With r2SCAN, we obtain for magnesium scandium tantalum oxide (Mg2ScTaO6) (R3) a volume of 11.0 Å³/atom.

Calculations on Fe3Pt (R-3m) with r2SCAN yield a lead of parallel spins over the best other order of 171 meV per magnetic atom.

With HSE06, we obtain for CuHfSbO (P4/nmm) a magnetic moment of 0.00 μB/atom.

Calculations on AlHSe (I212121) with r2SCAN+rVV10 yield a formation energy of -0.45 eV/atom.

With PBE, we obtain for titanium nitride (Ti4N5) (I4/m) a calculated band gap of 0.00 eV.

With the Bethe-Salpeter equation (on r2SCAN's bands, from HSE06's gap), we obtain for Rb2SnO2F2 (I4/mmm) (gap: HSE06) a photon energy of the first bright exciton (counted from HSE06's gap) of 2.99 eV.

Calculations on strontium hafnium oxide (R-3c) with PBE yield a calculated least direct gap of 4.14 eV. Experiment gives SrHfO3 (Pnma) a band gap of 6.1 eV (film, spectroscopic ellipsometry).

With r2SCAN, we obtain for Na2LiSn (P63/mmc) (remark: the magnetic order is undecided) a largest atomic moment of 0.05 μB, a magnetisation of 0.02 T and a size of the spin polarisation at Fermi level of 30 %.

Calculations on thallium aluminum selenide (TlAl3Se5) (R3m) with HSEsol yield a calculated least direct gap of 2.49 eV, a density of 4.88 g/cm³ and an energy above competing phases of 104 meV/atom.

Calculations on Li2MnO6H6 (P31c) with r2SCAN+rVV10 yield a density of 2.71 g/cm³, an energy above competing phases of 60 meV/atom and a cohesive energy of 4.02 eV/atom.

With r2SCAN, we obtain for the Mn-Ru-Au compound Mn6Ru2Au (I4/mmm) a density of 9.36 g/cm³, a cohesive energy of 4.11 eV/atom and a states at Fermi level of 0.62 per eV per atom.

With r2SCAN+rVV10, we obtain for K3Si2F11 (Cmme) a density of 2.61 g/cm³ and a cohesive energy of 4.78 eV/atom.

With r2SCAN+rVV10, we obtain for thallium yttrium copper telluride (Tl2YCuTe3) (P6_3/mmc) a density of 7.20 g/cm³, an energy above competing phases of 20 meV/atom and a cohesive energy of 3.74 eV/atom.

Calculations on Al3O2 (P-3m1) with r2SCAN yield a volume of 11.4 Å³/atom.

Calculations on sodium iron oxide (Na4FeO5) (P4/n) with r2SCAN+U (remark: the crystal is unstable) yield an energy to give off O2 of -0.29 eV per molecule.

With r2SCAN, we obtain for manganese iron cobalt boride (MnFe2CoB4) (Pm) a volume of 8.0 Å³/atom.